DFT results

| Compound | Space group | System | experimental value | Theory | Remark | Result |
|---|---|---|---|---|---|---|
| CuAu-ordered InGaSb2 | P-4m2 | - | - | PET-OMAD-S+D3(BJ) (machine-learned potential) | - | elastic stiffness constant C44 31.01 GPa; VRH Poisson's ratio 0.300; calculated Vickers hardness (empirical relation) 3.521 GPa; longitudinal acoustic velocity (polycrystalline average) 3.734 km/s; v_t (polycrystal) 1.995 km/s; Θ_D (elastic) 212.7 K |
| cubic double perovskite barium yttrium tantalate | - | - | - | DFT (r2SCAN) | - | VRH Poisson's ratio 0.257; longitudinal acoustic velocity (polycrystalline average) 6.181 km/s; v_t (polycrystal) 3.534 km/s; Θ_D (elastic) 472.4 K |
| Ge2Bi2SeTe4 | Cm | - | - | DFT (PBEsol) | doubtful: the gap is so narrow that the bands may be inverted | electron band mass 0.34 m_e |
| Mo3RuCo2Si3 | P3m1 | - | - | DFT (PBE) | - | mean atomic volume 15.1 Å³ per atom |
| Re2VS4Se2 | - | freestanding sheet, in-plane strain: +4%, biaxial | - | DFT (PBEsol) | - | DOS within ~0.2 eV of E_F 0.316 states/eV per atom; strain energy 36.01 meV/atom; mean normal membrane stress (tension positive) 4.885 N/m |
| Ge3S2Se | P-3m1 | - | - | DFT (r2SCAN) | without LO-TO splitting | highest Γ-point phonon frequency 252 cm-1 |
| Zr2PtS3Se3 | - | freestanding sheet | - | PBE0@PBE | - | EA 4.21 eV |
| Ba2LaRuO6 | R-3 | at 1.5 GPa | Ba2LaRuO6 (P-1) at ambient pressure: ordered moment 1.96 μB (powder, for Ru, neutron diffraction) | DFT (PBEsol) | doubtful: differences from other cells or methods may come from unequal k-meshes, smearings or other settings | largest single-site spin moment (m_max) 1.514 Bohr magnetons |
| Mn3Ni2VO8 | C2/m | - | - | PBE+U | - | mean atomic volume 11.3 Å³ per atom |
| BaSrHf2O6 | I-42m | - | - | WC | - | calculated band-gap energy 3.85 eV |
| MgPtO2 | R-3m | uniaxially strained by +1% along [11-20] | - | DFT (PBE) | - | mean atomic volume 11.7 Å³ per atom |
| Sn3Ge3N8 | Pm | -1.5% equibiaxial strain in (001) | - | PET-OMat-S (machine-learned potential) | - | strain energy 3.399 meV/atom; average in-plane stress (tensile positive) -2.517 GPa |